Compound  Symmetry  Case  Method  Remark  Result  experiment
Bi2 Sb4 Se2 Te7  Cm, no. 8  2D slab, 2-layer stack  PBE+D3(BJ)  doubtful  ionization potential 4.96 eV  -
Nb1 S1 Se1  -  2D slab  DFT-PBEsol  -  lattice constant a 3.359 Å; mean distance to the nearest neighbour 2.500 Å; height between the outermost atoms 3.228 Å; mean distance from Se to its 3 nearest neighbours 2.596 Å  -
3R-MoS2  -  2D slab, 2-layer stack  r2SCAN+rVV10  doubtful  electron affinity 4.24 eV  MoS2 (P63/mmc): electron affinity = 4 eV
ordered Hg0.5Zn0.5S0.5Se0.5  P3m1, no. 156  -  HSE03  -  calculated widest gap near the Fermi level 1.089 eV; calculated gap between filled and empty levels 1.089 eV  -
ordered Hf0.5Zr0.5C(10-10) slab  R-3m, no. 166  5.7 Å slab  DFT-r2SCAN  -  density of states within about 0.2 eV of the Fermi level 0.543 states/eV per atom  -
β-Si3N4  P63/m  (0001) surface, 5.8 Å film  DFT (LDA)  -  electron affinity 4.16 eV  Si3N4 (amorphous): electron affinity = 2.1 eV
ordered Na0.5Li0.5Ti2O4  F-43m, no. 216  -  DFT-r2SCAN  doubtful: it includes the strain energy of another functional's geometry  formation energy -3.09 eV/atom  -
gamma-TeO2  P212121  (010) surface, 10.2 Å film  HSE06@PBE  -  electron affinity 2.56 eV  -
Ir1 Ru1(11-20) slab  R-3m, no. 166  4.0 Å slab  DFT (LDA)  doubtful: it includes the strain energy of another functional's geometry  surface energy 3.75 J/m2  -
fcc Co(111) slab  -  12.2 Å slab  DFT-PBE  -  magnetic moment 1.68 μB/atom  -
Ba1 O2 Zn1  P3121, no. 152  -  DFT-PBEsol  -  volume 16.6 Å³/atom  volume = 16.84 Å³/atom (diffraction)
Al2 Ir1  P4/mmm, no. 123  -  PW91  -  density of states within about 0.4 eV of the Fermi level 0.321 states/eV per atom  -
Si8 Ti3 W1  Pm, no. 6  Sn_Si (next to 4 Si and 4 Ti), site fraction 1/32  DFT-PBE  -  density of states within about 0.4 eV of the Fermi level 0.420 states/eV per atom  -
t-ZrO2(101) slab  -  5.9 Å slab  r2SCAN+D3(BJ)  -  ionization potential 6.92 eV  -
MgLiP  P-62m  (10-10) surface, 11.3 Å film  HSE06@PBE  -  electron affinity 2.89 eV  -
Al2TaNbO8  Cm  neutral Al vacancy (site 1 of 2), 36-atom cell  DFT-r2SCAN  -  net spin moment of the cell 3 μB; largest spin moment on one atom 0.666 μB  -
B2 HfCo  Pm-3m  -  DFT-PBE  -  density of states within about 0.2 eV of the Fermi level 0.757 states/eV per atom; mean Fermi velocity 4.000 10⁵ m/s; largest spin moment on one atom 1.028 μB  -
CuAu-ordered In0.5Al0.5As  -  As_Al^0, biaxially strained by +2% in the (001) plane, cell of 32 atoms  HSE06@PBE  -  calculated widest gap near the Fermi level 0.739 eV; calculated gap between filled and empty levels 0.739 eV  -
Ge2 Mg1 Y2  P4/mbm, no. 127  Ca_Y, site fraction 1/12  DFT-PBE  -  lattice constant a 7.288 Å; lattice constant c 4.265 Å; mean distance from the doped site to its 15 nearest neighbours 3.398 Å; change in volume per atom 0.619 %  -
Hf2 Mg1 O5(001) slab  Cmcm, no. 63  5.2 Å slab  DFT-PBEsol  -  calculated band gap 3.28 eV  -
ordered Ge0.3Si0.7  C2, no. 5  Ge_Si^0 (site 3 of 4), 30-atom simulation cell  DFT-r2SCAN  -  mean outward shift of the defect site's first shell of neighbours 0.038 Å; largest shift of a host atom 0.038 Å  -
rock-salt PbTe(001) slab  Fm-3m, no. 225  9.6 Å slab  DFT-PBEsol  -  electron affinity 3.77 eV  PbTe (Fm-3m): electron affinity = 4.6 eV
Na1 P1 Sn1(11-20) slab  P63mc, no. 186  9.8 Å slab  TPSS  -  ionization potential 3.72 eV  -
O4 Ta1 Y1(001) slab  P21, no. 4  10.8 Å slab  MACE-MPA-0+D3(BJ) (machine-learned potential)  -  surface energy 2.15 J/m2  -